Calculated properties

GeTiO<sub>3</sub> [Amm2]
functional: MACE-MPA-0 (machine-learned potential)
remark: without LO-TO splitting
top zone-centre optical mode: 621 1/cm

rock-salt CsBr [Fm-3m]
functional: PBE
remark: without LO-TO splitting
top zone-centre optical mode: 64 1/cm
measured: CsBr (Pm-3m): highest zone-centre phonon = 76.39 cm⁻¹ (measured phonon dispersion)

NaNbSe2 [P63/mmc], -2.4% biaxial strain in the (0001) plane
functional: MACE-MPA-0 (machine-learned potential)
remark: without LO-TO splitting
top zone-centre optical mode: 287 1/cm

thorium monosilicide (ThSi) [P6<sub>3</sub>/mmc]
functional: r2SCAN
remark: without LO-TO splitting
top zone-centre optical mode: 250 1/cm

TaW<sub>2</sub>Mo [P2/m]
functional: EAM (force field)
remark: without LO-TO splitting
top zone-centre optical mode: 243 1/cm

In<sub>3</sub>SbSe<sub>3</sub>Te<sub>3</sub> [Pm], on the lattice of Bi3SbSe3Te3
functional: PBE+D3(BJ)
remark: without LO-TO splitting
top zone-centre optical mode: 175 1/cm

WZ aluminium arsenide, on the lattice of GaAs
functional: GFN1-xTB (tight binding)
remark: without LO-TO splitting
top zone-centre optical mode: 294 1/cm
measured: unstrained AlAs (zinc blende, F-43m): highest zone-centre phonon = 363 cm⁻¹ (Raman)

MoSi2-type Hf<sub>2</sub>Cu [I4/mmm]
functional: PBEsol
remark: without LO-TO splitting
top zone-centre optical mode: 162 1/cm